Calculated properties

At the r2SCAN+D3(BJ) level, Al3B5N8 (P-6m2, No. 187) (4 GPa) shows a lattice constant a of 2.746 Å, a unit-cell edge length c of 25.12 Å, a crystal density of 2.500 g cm⁻³, a nearest-neighbor distance averaged over all atoms of 1.597 Å, a shortest center-to-vertex distance in the B coordination polyhedron of 1.586 Å and a maximum first-shell bond length around boron of 1.586 Å. At the HSE06+D3 level, tetradymite-type Sb2SeTe2 (R-3m, No. 166) (under +3.6% shear between [1-100] and [0001]) shows a calculated lowest direct band-gap energy E_dir of 0.262 eV, an E_strain of 1.742 meV atom⁻¹ and a shearing stress of 0.459 GPa. As measured, unstrained Sb2SeTe2 (R-3m) has a band gap of 0.34 eV (296 K, optical transmission). At the PBEsol+D3(BJ) level, Al2PAs (P-4m2) (remark: doubtful: it includes the strain energy of another functional's geometry) shows a total-energy difference E − E(ordered I-42d) of 4.412 meV atom⁻¹. At the PBEsol level, ZnPt2Fe (P4/mmm, No. 123) shows a net spin moment of 0.9 Bohr magnetons per atom.